First-principles data

crystal  symmetry  system  theory  remark  result  measured
C15 HfV2  Fd-3m  -  RPBE  -  cell volume per atom 16.8 Å3/atom  volume = 16.97 Å³/atom (diffraction)
Cu₄AgAs₃S₄  No. 6  +1.5% biaxial strain in the (001) plane  DFT-PBEsol  -  electronic DOS in a window of about ±0.4 eV centered on the Fermi energy 0.334 states/eV per atom  -
NbHf₂O₆  No. 164  -  DFT-PBE  -  electronic DOS in a window of about ±0.2 eV centered on the Fermi energy 0.683 states/eV per atom  -
LiAgNb2O6  R3  -  DFT-PBE  -  calculated minimum direct band gap 2.572 eV  -
Mn2InP3  P-6m2  at 9 GPa  DFT (LDA)  -  electronic DOS in a window of about ±0.2 eV centered on the Fermi energy 0.815 states/eV per atom  -
Sn₂Cd₂S₃Te  No. 156  -  PET-OMat-S (machine-learned potential)  -  cell volume per atom 31.0 Å3/atom  -
GaIn₂Sc₃N₆  No. 156  -  PET-OMAD-S (machine-learned potential)  -  enthalpy of formation -1.00 eV/atom  -
rock-salt VN  -  -  DFT-PBE  -  enthalpy of formation -0.99 eV/atom  formation enthalpy = -220 kJ/mol, or -1.14 eV/atom
SnHfCd₄O₈  No. 10  -  DFT-PBEsol  -  enthalpy of formation -1.78 eV/atom  -
AlLaTe₃  No. 119  -  DFT-PBEsol  -  lowest optical phonon frequency at Γ (imaginary shown as negative) 14.66 1/cm  -
AlAuLu  No. 216  -  DFT-PBEsol  -  lowest optical phonon frequency at Γ (imaginary shown as negative) 131.5 1/cm  -
SnP₃  No. 166  at 2 GPa  DFT-PBE  -  lattice constant a 7.407 Å; lattice parameter c 10.43 Å; D_calc 4.254 g cm⁻³; average nearest-neighbor distance ⟨d_NN⟩ 2.345 Å; smallest first-neighbour distance of phosphorus 2.236 Å; longest P bond length in the first coordination shell 2.236 Å  SnP3 (R-3m) at ambient pressure: a = 7.378, c = 10.512 Å (diffraction), density = 4.1 g/cm³ (273 K)
NbTi₄N₅  No. 166  +1.6% uniaxial strain along [0001], other dimensions held  DFT-PBEsol  -  calculated electronic band gap 0.00 eV  -
SnO₂  -  nanosheet  DFT (LDA)  -  calculated electronic band gap 2.68 eV  -
AlMnLa₂O₆  No. 123  at 10 GPa  MS2  doubtful: the run may have ended in a false, metastable or unconverged electronic or spin state  electronic DOS in a window of about ±0.2 eV centered on the Fermi energy 0.181 states/eV per atom; degree of spin polarisation around E_F -96.94 %; maximum spin magnetic moment on a single atom 1.757 μ_B  -
SnF4  I4/mmm  +0.8% biaxial strain in the (001) plane  rev-vdW-DF2  -  hole conductivity effective mass (directional harmonic mean) 3.264 mₑ; E_strain 0.859 meV per atom; half-trace of the in-plane stress tensor (compression negative) 2.128 GPa  -